Crystal; Space group; System; Theory; Remark; Result; observed
monoclinic Ru2BaS4O2; C2, No. 5; -; HSEsol; doubtful; calculated band gap 0.49 eV; -
K3ZnF6; P-1; -; PET-MAD-S 1.6 (machine-learned potential); -; compression modulus 41 GPa; -
tetragonal ZnNbSc2; P4/mmm, No. 123; -; DFT (PBEsol); -; formation energy per atom -0.09 eV atom⁻¹; -
MgZn5O6; P-3m1; -; DFT-LDA; -; calculated direct band gap 1.312 eV; -
hexagonal VRbBr3; P6_3/mmc, No. 194; -; WC; not the ground state; magnetic moment 0.60 μ_B/atom; -
trigonal Zn2Pt3Sb; P-3m1, No. 164; fixed Rh3Zn2Sb cell; OFR2; -; calculated band gap 0.00 eV; -
tetragonal BiZn4CsAs2; P4/mmm, No. 123; under uniaxial strain of -1% in the [001] direction; DFT (PBEsol); without LO-TO splitting; maximum zone-center phonon frequency (no LO-TO splitting) 206 cm-1; -
trigonal Co9Ti2Ta; P-3m1, No. 164; -; r2SCAN meta-GGA; -; formation energy per atom -0.09 eV atom⁻¹; -
Na2MgC2O6; R-3m; -; DFT (PBEsol); -; static dielectric constant ε_0 9.1; -
rhombohedral IrV3GeSi3; R3, No. 146; -; DFT (PBEsol); -; average DOS within approximately ±0.2 eV of the Fermi level 0.773 states/eV per atom; -
AgSbS; C2/m; at 3 GPa; DFT (PBEsol); -; "a-axis lattice constant 6.952 Å; unit-cell parameter b 4.295 Å; c-axis length 8.564 Å; D_calc 6.798 g cm⁻³; mean distance to the closest neighbouring atom 2.483 Å"; -
orthorhombic ZnCd4S4Te; Imm2, No. 44; -; PET-MAD-S 1.6 (machine-learned potential); -; formation energy per atom -0.78 eV atom⁻¹; -
rhombohedral LuNa3I6; R3, No. 146; -; DFT (PBEsol); -; compression modulus 15 GPa; -
YScGe2; Amm2; -; SevenNet-0 (machine-learned potential); -; atomic volume 21.2 Å³ per atom; -
tetragonal barium orthosilicate; I4/mmm, No. 139; -; DFT (PBEsol); -; "orientationally averaged electronic relative permittivity ε_r,∞ 4.319; n_∞ (orientational average) 2.078; birefringence Δn (n_e − n_o) -0.039"; Ba2SiO4 (Pnma): refractive index 1.81 (at 589 nm, least principal value, immersion)
MgScIrSn; F-43m; -; PBEsol0; -; calculated band gap 1.70 eV; -
chalcostibite copper antimony disulfide; -; under biaxial strain of -2.4% in the (001) plane, other dimensions fixed; HSE06 hybrid DFT; -; "calculated direct band gap 1.964 eV; strain energy 9.659 meV atom⁻¹; half-trace of the in-plane stress tensor (compression negative) -3.301 GPa"; unstrained CuSbS2 (Pnma): smallest direct gap 1.45 eV (powder, diffuse reflectance)
trigonal MgCa2S3; P-3m1, No. 164; -; DFT-LDA; -; atomic volume 20.1 Å³ per atom; -
rhombohedral AlCsC2O6; R-3, No. 148; -; DFT (PBEsol); -; formation energy per atom -2.02 eV atom⁻¹; -
rhombohedral calcium cyanamide; R-3m, No. 166; -; r2SCAN meta-GGA; -; formation energy per atom -1.08 eV atom⁻¹; formation enthalpy -84 kcal/mol (298 K)
Ba2S3; P-1; -; DFT (PBEsol); -; "orientationally averaged electronic relative permittivity ε_r,∞ 6.363; n_∞ (orientational average) 2.522"; -
tetragonal HgRb2GeSe4; I-4, No. 82; -; DFT (PBEsol); -; formation energy per atom -0.68 eV atom⁻¹; -
hexagonal Zn2Ba2Sb2O; P6_3/mmc, No. 194; -; AM05; -; hole effective mass (harmonic mean over directions) 0.108 m₀; -
tetragonal Ga4Re3MnSi4; I4mm, No. 107; -; DFT (PBEsol); -; compression modulus 207 GPa; -
tetragonal AgPtTi2; P4/mmm, No. 123; -; optB86b-vdW; -; "average DOS within approximately ±0.2 eV of the Fermi level 1.191 states/eV per atom; ⟨v_F⟩ 3.657 10⁵ m/s"; -
orthorhombic K3CsCl4; Cmmm, No. 65; +3% equibiaxial strain in (010); HSE06 hybrid DFT; -; "a-axis lattice constant 9.547 Å; unit-cell parameter b 12.95 Å; c-axis length 4.748 Å; D_calc 2.218 g cm⁻³; mean distance to the closest neighbouring atom 3.209 Å; d_min(Cl–first shell) 3.116 Å"; -
B3 beryllium selenide; -; under biaxial strain of +1.6% in the (110) plane, other dimensions fixed; HSE06 hybrid DFT; -; calculated band gap 3.51 eV; unstrained BeSe (adamantine, F-43m): band gap 4.3 eV (300 K)
orthorhombic silicon carbide; Imm2, No. 44; -1.6% equibiaxial strain in (100); r2SCAN meta-GGA; -; "frequency of the lowest Γ-point optical mode (negative values denote imaginary frequencies) 259.9 cm-1; lattice thermal conductivity (κ_xx + κ_yy + κ_zz)/3 at 300 K 254.4 W m-1 K-1; mean κ_lat of the monoisotopic crystal at T = 300 K 278.1 W m-1 K-1"; unstrained SiC (hexagonal (listed as wurtzite), P63mc): thermal conductivity 4.9 W/(cm K)
NbWCr2; Fm-3m; on the lattice of VWCr2; DFT (PBEsol); -; magnetic moment 0.00 μ_B/atom; -
hexagonal Mn2Ni3Y; P6/mmm, No. 191; -; PBEsol+SOC; -; "average DOS within approximately ±0.2 eV of the Fermi level 0.779 states/eV per atom; largest on-site spin moment 3.233 μB; maximum on-site orbital magnetic moment (absolute value) 0.029 μB"; -
Mg3ZnSe4; P4/mmm; -; AM05; doubtful; hole effective mass (harmonic mean over directions) 0.469 m₀; -
TiAl3-type Pd3In; I4/mmm; +1.5% uniaxial strain along [110]; MVS; -; "average DOS within approximately ±0.2 eV of the Fermi level 0.345 states/eV per atom; ⟨v_F⟩ 7.570 10⁵ m/s"; -